Calculated properties

ZrGe3O8 (space group Cm, #8) was studied in PBE, where its heat of formation equals -1.94 eV/atom.
Within MACE-MPA-0 (machine-learned potential), LaGa2 (space group P6/mmm) is found to have a mean atomic volume of 24.2 Å³/atom. Experiment gives it a volume of 23.79 Å³/atom (diffraction).
Within PBEsol, 4H-Si (space group P63/mmc) (remark: without LO-TO splitting) is found to have a highest-frequency Γ mode without LO–TO splitting of 506 1/cm. In experiments on Si (diamond cubic, Fd-3m), the highest zone-centre phonon is 520 cm⁻¹ (single crystal, micro-Raman).
silicon carbide (space group I-4m2, #119) ((001) plane strained biaxially by -2%) was studied in PBE+D3(BJ)-ATM, where its mean atomic volume equals 10.3 Å³/atom. When unstrained SiC (R3m) is measured, the volume is 10.33 Å³/atom (diffraction).
Within PBE, L12 Fe3Pt (space group Pm-3m) is found to have a B0 of 175 GPa.
Within PBEsol, Ta3HfC2 (space group P63/mmc, #194) is found to have a ρ of 14.66 g/cm3, an avg. NN distance rNN of 2.330 angstrom, a unit-cell parameter a of 3.112 angstrom, a unit-cell parameter c of 20.13 angstrom and an average of the 12 shortest interatomic distances from the Hf site of 3.099 angstrom.
Within LDA, ZnHgSSe (space group R3m, #160) is found to have a ρ of 6.750 g/cm3, an avg. NN distance rNN of 2.381 angstrom, a unit-cell parameter a of 4.031 angstrom, a unit-cell parameter c of 19.77 angstrom and an average of the 4 shortest interatomic distances from the Zn site of 2.405 angstrom.
Within rev-vdW-DF2, Pb4S2SeTe (space group Pm, #6) is found to have a theoretical VBM–CBM gap of 0.33 eV.
Within PBE, Li2ZnCdP2 (space group P-4m2, #115) (+1% [100] uniaxial strain) is found to have a softest optical mode frequency at q = 0 (negative if unstable) of 83.88 1/cm.
Within PBEsol, Ga4PbSi (space group R3m, #160) is found to have a theoretical VBM–CBM gap of 0.00 eV.
Within r2SCAN, 2H-germanium ((0001) plane strained biaxially by -0.75%) is found to have a softest optical mode frequency at q = 0 (negative if unstable) of 57.11 1/cm.
Within HSE06@PBE, GeSiO4 (space group Cmmm) (+1% biaxial strain in the (100) plane) is found to have a theoretical VBM–CBM gap of 4.74 eV.
Within PBEsol, Pb2HfSnO6 (space group P4/mmm, #123) (in the Pb2TiSnO6 lattice) (remark: doubtful) is found to have an electron effective mass of 0.26 m_0.
AgTlTe2 (space group I-4m2) was studied in PBEsol, where its heat of formation equals -0.01 eV/atom. In experiments on it, the formation enthalpy is -62.1 kJ/mol, or -0.1609 eV/atom (298 K, EMF).
BVO4 (space group Cmmm, #65) was studied in SevenNet-0 (machine-learned potential), where its mean atomic volume equals 8.5 Å³/atom.
HfZrO4 (space group Pc) was studied in rSCAN, where its theoretical direct gap Eg,dir equals 4.581 eV.